crystal & symmetry & system & method & remark & calculated energy gap [eV] & experiment \\
\hline
CuZnScO3 (copper zinc scandium oxide) & R3m, No. 160 & - & HSE06 hybrid DFT & - & 2.98 & - \\
BiSc(BO3)2 & R-3, No. 148 & - & HSE06 hybrid DFT & - & 5.11 & - \\
Al4SiC4 & P63mc & start: r²SCAN & GW (G0W0@r2SCAN) & - & 2.20 & band gap = 2.4 eV (hexagonal, single crystal, UV-Vis-NIR transmittance) \\
Mg2Al2Te2SeS2 & P-3m1, No. 164 & - & HSE06 hybrid DFT & - & 2.68 & - \\
Nd8PoO3(AsO4)7F & P1, No. 1 & - & r2SCAN meta-GGA & 4f levels left out & 4.31 & - \\
Gd2Si2O7 & P41212 & - & HSE06 hybrid DFT & - & 6.64 & - \\
HfTaN2 (hafnium tantalum nitride) & P4/mmm, No. 123 & - & r2SCAN meta-GGA & - & 0.00 & - \\
Cu4PSe4I & I-4, No. 82 & - & DD-RSH-CAM with spin-orbit coupling & - & 1.30 & - \\
CaZr22MoO24N16 & Pm, No. 6 & - & r2SCANh & - & 2.75 & - \\
gadolinium titanium tantalate & Pna21, No. 33 & - & HSE06 hybrid DFT & - & 4.82 & - \\
BiHf17Ti6O48 (bismuth hafnium titanium oxide) & Cm, No. 8 & - & HSE06 hybrid DFT & - & 1.16 & - \\
Ho5Mn2O12 (holmium manganese oxide) & C2/m, No. 12 & - & r2SCAN+U & 4f levels left out & 0.00 & - \\
LiAsTeO6 & P321, No. 150 & - & r2SCAN+rVV10 & - & 2.50 & - \\
TiSn2O4 (titanium tin oxide) & P42/mbc, No. 135 & - & HSE06 hybrid DFT & - & 1.95 & band gap = 1.5 eV (powder, surface photovoltage spectroscopy) \\
Lu3TaV7SiO24 & P1 & - & HSE06 hybrid DFT & - & 2.57 & - \\
tin monosulfide & P213, No. 198 & - & HSE06 hybrid DFT & - & 2.11 & SnS (orthorhombic (GeS-type, Pnma)): band gap = 1.16 eV (single crystal, 20 K, x-polarised optical absorption) \\
Sc5ZrGe3Se3 & Cm, No. 8 & - & HSE06 hybrid DFT & - & 0.00 & - \\
Cs3KAu2Br2 (cesium potassium gold bromide) & P4/mmm, No. 123 & - & HSE06 hybrid DFT & - & 0.51 & - \\
Zr3CdB4 (zirconium cadmium boride) & P-6m2, No. 187 & - & r2SCAN meta-GGA & - & 0.00 & - \\
AcInO3 (actinium indium oxide) & Pnma, No. 62 & - & HSE06 hybrid DFT & - & 3.97 & - \\
LiMg2Te2I & Cmc21, No. 36 & - & HSE06 hybrid DFT & - & 3.60 & - \\
bixbyite-type bismuth oxide & - & - & HSE06 hybrid DFT & - & 2.71 & Bi2O3 (P21/c): band gap = 2.8 eV (approximate) \\
thulium oxide & Ia-3, No. 206 & - & HSE06 hybrid DFT & 4f levels left out & 5.63 & band gap = 5.4 eV \\
Be2Sn3Se3S3Cl4 & P-1, No. 2 & - & HSE06 hybrid DFT & - & 1.68 & - \\